Computed values

Compound	Space group	Case	Functional	Remark	Result	measured
CoPt₄	R3̄m, rhombohedral	spiral magnetic structure, 120° turn angle	PBEsol	doubtful	ΔE with respect to the parallel-spin start 248.0 meV per Co atom	-
Au₃Ni₄	I4/mmm, tetragonal	FM state	WC	-	N(E) within ~0.4 eV of EF 1.191 states/eV per atom; spin polarisation in the vicinity of the Fermi level -58.89 %; max. atomic spin moment ms 0.556 μ_B	-
C₁₅H₁₀O₂	P1̄, triclinic	at p = 1 GPa	HSE06+D3(BJ)	without LO-TO splitting	highest Γ-point phonon frequency 3269 1/cm	-
Sb₂Sc₃Se	Immm, orthorhombic	-	HSE06	-	bulk modulus B0 77 GPa	-
N₂O₆SbSr₄Ta	Amm2, orthorhombic	-	HSE06	-	cell volume per atom 14.7 Å³ per atom	-
ordered Sc₀.₆In₀.₂Ga₀.₂N	Imm2, orthorhombic	-	r2SCAN	-	cell volume per atom 11.4 Å³ per atom	-
CoPd₂PtS₆	R3̄, rhombohedral	-	PBEsol	-	calculated Eg 0.00 eV	-
wurtzite ZnO	P63mc	+1.5% shear strain between [11-20] and [1-100]	HSE06	-	average nearest-neighbor distance 1.982 Å; minimum first-shell distance around O 1.982 Å; longest center-to-vertex distance in the O coordination polyhedron 1.992 Å	-
Ti2Ag3Al3	Pmmm	on the lattice of Ti2Zn3Al3	r2SCAN	-	average nearest-neighbor distance 2.719 Å; average Ag-site bond length (12 nearest neighbors) 2.773 Å	-
MnPd₂Pt	P4/mmm, tetragonal	-	LDA	doubtful	average electron speed at the Fermi level 2.951 10⁵ m/s	-
NiPtTa	C2/m, monoclinic	at p = 6 GPa	LDA	-	calculated Eg 0.00 eV	-
GeH3Br	Cmc21	-	HSE06+D3	-	density 2.767 g/cm3; average nearest-neighbor distance 1.683 Å; unit-cell edge length a 7.397 Å; unit cell dimension b 5.817 Å; length of lattice vector c 8.679 Å; average Ge-site bond length (3 nearest neighbors) 1.516 Å	-
CCl₆OTl₄	R3m, rhombohedral	-	r2SCAN+rVV10	-	density 5.274 g/cm3; average nearest-neighbor distance 2.497 Å; unit-cell edge length a 11.08 Å; length of lattice vector c 9.407 Å; average distance from the Tl site to the atoms in its nearest-neighbour shell 2.934 Å	-
Cd₄Mg₃Se₇	R3m, rhombohedral	-	r2SCAN	-	hole eff. mass (directional harmonic avg.) 0.411 m0; GH 16.13 GPa; aggregate Young's modulus Y (VRH) 43.74 GPa; elastic constant C11 76.98 GPa; elastic constant C12 39.52 GPa	-
C4H6Cl10Si4	P-1	at 2 GPa	rVV10	-	cell volume per atom 16.4 Å³ per atom	C4H6Cl10Si4 (P-1) at ambient pressure: volume = 18.94 Å³/atom (293 K, diffraction)
Al₂CrFe₅	I4/mmm, tetragonal	+1.2% [001] uniaxial strain	PBEsol	-	unit-cell edge length a 3.921 Å; length of lattice vector c 11.46 Å; density 7.263 g/cm3; average nearest-neighbor distance 2.406 Å; minimum first-shell distance around Al 2.470 Å; longest center-to-vertex distance in the Al coordination polyhedron 2.869 Å	-
Ag₃CuSe₂	R32, rhombohedral	-	r2SCAN	-	cell volume per atom 21.2 Å³ per atom	-
Ir₅Ni₂Pt₃	Cm, monoclinic	Cm ordering, 55% unlike pairs	PET-OMat-S (machine-learned potential)	-	total energy with respect to the Cm configuration with 52% unlike-atom pairs 15.01 meV/atom	-
BeLi₂SiTe₄	P1, triclinic	-	sX-LDA	-	calculated direct band gap 0.959 eV	-
Ca3PbSe4	Imma	-	TM	doubtful	conduction-band effective mass 0.26 m0	-
ZrPdGe	P-6m2	-	r2SCAN	-	E_f -0.84 eV atom⁻¹	-
Cd₂SnTe₅Zn₂	Cm, monoclinic	Cm ordering, 53% unlike pairs	rev-vdW-DF2	-	conduction-band effective mass 0.53 m0	-
ordered Ge₀.₂₅Si₀.₇₅O₂	Cmmm, orthorhombic	-	TM	-	calculated direct band gap 4.125 eV	-
TiRh4Al5	P4/mmm	-0.75% biaxial strain in the (001) plane	r2SCAN	-	calculated Eg 0.00 eV	-
ClH₃Si	Cmc2₁, orthorhombic	-	HSE06+D3	-	cell volume per atom 17.0 Å³ per atom	-
AlCuNi	P3m1, trigonal	-	HSE06	-	calculated Eg 0.00 eV	-
ordered Ti₂Sn₀.₅Si₀.₅N	P6̄m2, hexagonal	-	PBEsol	-	bulk modulus B0 172 GPa	-
C₄NbScZr₂	P1̄, triclinic	-	r2SCAN	-	cell volume per atom 12.4 Å³ per atom	-
As₃Nb₄Sb₃Ta₂	Cm, monoclinic	-	PBEsol	-	calculated Eg 0.00 eV	-
Ba₆Bi₃N₂	I4/mmm, tetragonal	-	r2SCAN	-	E_f -0.80 eV atom⁻¹	-
CuFSeSr	P4/nmm, tetragonal	using the SrCuSF cell parameters	PBEsol	without LO-TO splitting	highest Γ-point phonon frequency 340 1/cm	-
ε-OTi	-	-	PBEsol+DMFT	-	largest screened d-shell local moment in the paramagnetic phase 0.045 μ_B; highest instantaneous on-site magnetic moment of the d electrons 1.475 μ_B; quasiparticle mass enhancement 1.219	-